Task: estimate the GGA-PBEsol result for B11 TiAg (space group #129).
Answer: V/N 17 Å³/atom
In experiments on TiAg (P4/mmm), the volume is 17.17 Å³/atom (diffraction).

Task: estimate the GGA-PBEsol result for tetragonal YScAl2N4 (space group #99).
Answer: V/N 11 Å³/atom

Task: estimate the DFT-LDA result for α-nickel monosulfide (space group #194) (at p = 5 GPa).
Answer: V/N 12 Å³/atom
As measured, NiS (P63/mmc) at ambient pressure has a volume of 13.60 Å³/atom (diffraction).

Q: What does GGA-PBEsol give for cubic metallic lithium (space group #225) (ε_biax = +2.4% in the (110) plane)?
A: The V/N is 21 Å³/atom.
Experimentally, unstrained Li (Fm-3m) has a volume of 21.35 Å³/atom (diffraction).

Task: estimate the GGA-PBE result for rock-salt ZnO (space group Fm-3m).
Answer: V/N 10 Å³/atom
Experimentally, ZnO (P63mc) has a volume of 11.90 Å³/atom (293 K, diffraction).

Task: estimate the GFN1-xTB (tight binding) result for tetragonal ordered Ga0.5Al0.5P (space group #115) (ε_biax = +3.6% in the (110) plane).
Answer: V/N 23 Å³/atom

Q: What does GGA-PBEsol give for Ba2AlGaSi2H2 (space group Cm)?
A: The V/N is 20 Å³/atom.

Q: What does GGA-PBE give for hexagonal ordered Zr0.5Hf0.5N (space group #187)?
A: The V/N is 12 Å³/atom.

Q: What does GGA-PBEsol give for Au5Sn (space group R32) (+1.6% uniaxial strain along [0001])?
A: The V/N is 18 Å³/atom.
In experiments on unstrained Au5Sn (R32), the volume is 17.88 Å³/atom (diffraction).

Task: estimate the GGA-PBEsol result for rhombohedral sodium yttrium sulfide (space group #166) (at p = 2 GPa).
Answer: V/N 21 Å³/atom
Experiment gives NaYS2 (R-3m) at ambient pressure a volume of 22.49 Å³/atom (302 K, diffraction).

Q: What does PET-MAD-S 1.6 (machine-learned potential) give for tetragonal Ga2AlN3 (space group #119) (ε_biax = -0.5% in the (001) plane)?
A: The V/N is 11 Å³/atom.

Q: What does AM05 give for hexagonal YGa2 (space group #191) (ε_biax = +1.2% in the (0001) plane)?
A: The V/N is 20 Å³/atom.
Experiment gives unstrained YGa2 (P6/mmm) a volume of 21.05 Å³/atom (diffraction).

Task: estimate the PET-OMAD-S (machine-learned potential) result for rhombohedral LuBSe3 (space group #167).
Answer: V/N 24 Å³/atom

Q: What does GGA-PBE give for tetragonal TiAlN2 (space group #115)?
A: The V/N is 12 Å³/atom.

Q: What does GGA-PBEsol give for cubic magnesia (space group #225) (ε_biax = -1% in the (111) plane)?
A: The V/N is 9 Å³/atom.
Experimentally, unstrained MgO (Fm-3m) has a volume of 9.33 Å³/atom (298 K, diffraction).

Task: estimate the r²SCAN result for antiperovskite Ca3NSb (ε_biax = -3% in the (111) plane).
Answer: V/N 22 Å³/atom
In experiments on unstrained Ca3NSb (Pm-3m), the volume is 22.87 Å³/atom (diffraction).